Computed values

Formula, Symmetry, System, Method, Remark, Result, experimental value
CdZn5SSe5, #8, -, Stillinger-Weber (force field), -, K0 70 GPa, -
Ca2Mg2AsSe2Cl, Imm2, -, r2SCAN, -, calculated Eg (direct) 2.261 eV, -
Pt3TeS2Se3, #156, -, r2SCAN+D3(BJ), -, volume per atom 20.9 Å³/atom, -
L10 MnPd, P4/mmm, +2% uniaxial strain along [001], r2SCAN, -, a-axis lattice constant 2.867 angstrom; c 3.630 angstrom; ρ_calc 8.984 g/cm³; avg. NN distance rNN 2.721 angstrom; distance from palladium to the closest atom in its first coordination shell 2.721 angstrom; maximum first-shell bond length around palladium 2.867 angstrom, "unstrained MnPd (P4/mmm): a = 2.877, c = 3.585 Å (diffraction)"
Ru7Pd, Im-3m, -, HSE06, -, DOS within ~0.2 eV of EF 1.254 states/eV per atom, -
Zn5S3Se2, #8, -, HSE06, -, "a-axis lattice constant 12.98 angstrom; b lattice parameter 3.913 angstrom; c 9.585 angstrom; ρ_calc 4.554 g/cm³; avg. NN distance rNN 2.371 angstrom; ∠(a, c) of the conventional cell 119.5 degrees", -
In2Au2Ag, P-3m1, -, r2SCAN, -, calculated bandgap 0.00 eV, -
Ge2SSe3, #164, -, LDA, doubtful: it includes the strain energy of another functional's geometry, formation energy per atom -0.18 eV per atom, -
MgY2ScN, #123, -, HISS, -, C33 162.8 GPa; C44 82.75 GPa; ν_VRH 0.203; isotropic aggregate VP 6.459 km s⁻¹; vt (polycrystal) 3.942 km s⁻¹; θD from the mean sound velocity 465.8 K, -
La2PtSe, #166, -, LDA, -, DOS within ~0.2 eV of EF 0.634 states/eV per atom, -
In4TeSe2S, #8, -3% biaxial strain in the (100) plane, rVV10, -, volume per atom 30.3 Å³/atom, -
VCrIr3Mn3, #187, "+2% uniaxial strain along [11-20], other dimensions held", PBEsol, "doubtful: the cells may be in different spin or electronic states, so their differences needn't come from the stated change; without LO-TO splitting", highest phonon wavenumber at q = 0 (without LO–TO splitting) 273 1/cm, -
CdPt2In, #25, -, WC, -, DOS within ~0.2 eV of EF 0.278 states/eV per atom; mean Fermi speed 10.82 10⁵ m/s, -
CsK2I3, #164, -, vdW-DF2, -, volume per atom 50.6 Å³/atom, -
WCo4Al3, I4/mmm, on the lattice of WRu4Al3, PBEsol, -, magnetic moment 0.38 μB per atom, -
MgZn3S4, C2/m, -, HSE06, -, calculated bandgap 1.32 eV, "Zn0.75Mg0.25S (alloy, P63mc): band gap = 3.95 eV (film, 300 K, optical transmission)"
TiTaNbIr, #216, -1.5% biaxial strain in the (001) plane, PET-MAD-S 1.6 (machine-learned potential), without LO-TO splitting, highest phonon wavenumber at q = 0 (without LO–TO splitting) 243 1/cm, -
MgCdMn4Te6, P3m1, -, SevenNet-0 (machine-learned potential), not the ground state; without LO-TO splitting, highest phonon wavenumber at q = 0 (without LO–TO splitting) 244 1/cm, -
GaMg2Ge, #160, -, r2SCAN, -, basal-plane ρλ 21.71 10⁻¹⁶ Ω m²; ρ × λ parallel to the c axis 7.186 10⁻¹⁶ Ω m², -
NiFeS2, #115, -, r2SCAN+rVV10, doubtful, formation energy per atom -0.53 eV per atom, -
Ca2Br7Cl, #1, -, PBE0, -, calculated bandgap 3.63 eV, -
D022-Mn3Ga, -, -, PET-OMat-S (machine-learned potential), -, volume per atom 12.4 Å³/atom, -
AgCu2Bi, #59, -, PET-OMat-S (machine-learned potential), -, lowest optical phonon frequency at Γ (imaginary shown as negative) 59.94 1/cm, -
HfV2Rh9, P-3m1, -0.8% biaxial strain in the (0001) plane, PBEsol, without LO-TO splitting, highest phonon wavenumber at q = 0 (without LO–TO splitting) 280 1/cm, -